Calculated properties

## tetragonal TiV2N [P4/nmm], neutral vacancy on the N sublattice, periodic cell with 32 atoms
DFT-r2SCAN results
mean outward displacement of first-shell atoms from the defect site: 0.031 angstrom
max. displacement of host atoms: 0.126 angstrom

## Pb7SSe5Te [Cm], neutral Pb vacancy (site 5 of 7), 42-atom cell, from the pure elements
r2SCAN+SOC results
remark: doubtful: it includes the strain energy of another functional's geometry
E_f: 2.06 eV

## γ′-Fe3NiN
DFT (LDA) results
total magnetic moment per atom: 1.57 μB/atom
expt.: saturation moment per atom 1.43 μB (powder)

## orthorhombic Pt3Sn2 [Cmcm], In-for-Sn substitution (7-fold site), 1/12 substitution
DFT-HSE06 results
DOS near EF (about ±0.4 eV): 0.311 states/eV per atom

## hexagonal TaNiGe [P-62m], neutral vacancy on the Ni sublattice, periodic cell with 27 atoms
DFT-HSE06 results
DOS near EF (about ±0.4 eV): 0.383 states/eV per atom

## monoclinic Ga7AlP2Sb6 [Cm], Sn-for-Ga substitution (site 4 of 7), 1/21 substitution
DFT-r2SCAN results
substitution energy E_sub: 0.84 eV

## Ca7CuPt2O12 [C2], In substituting for Pt, 1 in 4
Hartree-Fock results
remark: doubtful
computed maximum bandgap in the neighbourhood of the Fermi energy: 10.08 eV

## Heusler FeCo2Ga, Au-for-Fe substitution, 1/8 substitution
TM results
DOS near EF (about ±0.4 eV): 0.426 states/eV per atom
spin polarisation of the electronic states near the Fermi level: -4.11 %
maximum site-projected spin moment: 2.765 μ_B

## stannite Cu2ZnGeSe4, Al-for-Zn substitution, 1/4 substitution
DFT-HSE06 results
computed maximum bandgap in the neighbourhood of the Fermi energy: 0.447 eV
computed energy gap between occupied and unoccupied states: 0.000 eV
expt.: undoped Cu2ZnGeSe4 (phase not stated): band gap 1.6 eV (direct)

## MgRh2Zn3 [P21/m], (010) surface, 8.1 Å film
DFT-PBEsol results
DOS near EF (about ±0.2 eV): 0.475 states/eV per atom

## tetragonal Pt3PdNi4 [P4mm], (110)-oriented surface, slab thickness = 9.5 Å
DFT-r2SCAN results
total magnetic moment per atom: 0.63 μB/atom

## tetragonal NbAu2Zn3 [P4/mmm], (101)-oriented surface, slab thickness = 11.1 Å
SOGGA results
DOS near EF (about ±0.2 eV): 0.551 states/eV per atom

## LaZr2Ir2 [I4/mmm]
PET-OMAD-S (machine-learned potential) results
bulk modulus K: 131 GPa

## monoclinic LaZrTe3 [C2/m]
DFT-PBEsol results
DOS near EF (about ±0.4 eV): 0.508 states/eV per atom

## delta′-NbN [P63/mmc]
v2-sregTM results
DOS near EF (about ±0.4 eV): 0.313 states/eV per atom

## orthorhombic AgInHfS3 [Cmcm]
PET-OMat-S (machine-learned potential) results
lowest ω_opt(Γ) (< 0 if imaginary): 15.75 1/cm